First-principles data

Crystal & Symmetry & Case & expt. & Functional & Remark & Result \\
\hline
MnAs & Pnma & - & - & revPBE & doubtful & volume 17.5 Å3/atom \\
SiGe & R-3m & +1.5% uniaxial strain along [0001] & - & DFT (LDA) & - & lattice parameter a 3.892 Å; c-axis length 19.35 Å; density ρ 3.954 g/cc; mean nearest-neighbor separation 2.372 Å; shortest Si nearest-neighbour distance 2.353 Å; distance from Si to its farthest first-shell neighbor 2.391 Å \\
Na2TaNbO6 & R3 & - & - & DFT (LDA) & - & volume 11.5 Å3/atom \\
MnCoW2O8 & P2 & ε_[001] = -1.5%, uniaxial & - & DFT-PBEsol & - & distance from O to its farthest first-shell neighbor 2.130 Å; mean transverse strain ε_trans 0.479 % \\
LiPd2FeO4 & C2/m & - & - & DFT-PBE & - & calculated bandgap 0.00 eV \\
HfVS4 & P-4m2 & - & - & MACE-MPA-0 (machine-learned potential) & doubtful & volume 18.3 Å3/atom \\
FeVO3F & Cmc2_1 & - & - & DFT-r2SCAN & - & magnetization M 0.00 μ_B/atom \\
zincblende SiC & - & ε_[001] = -2.4%, uniaxial & unstrained SiC (F-43m): volume 10.35 Å³/atom (diffraction) & GFN1-xTB (tight binding) & - & volume 11.2 Å3/atom \\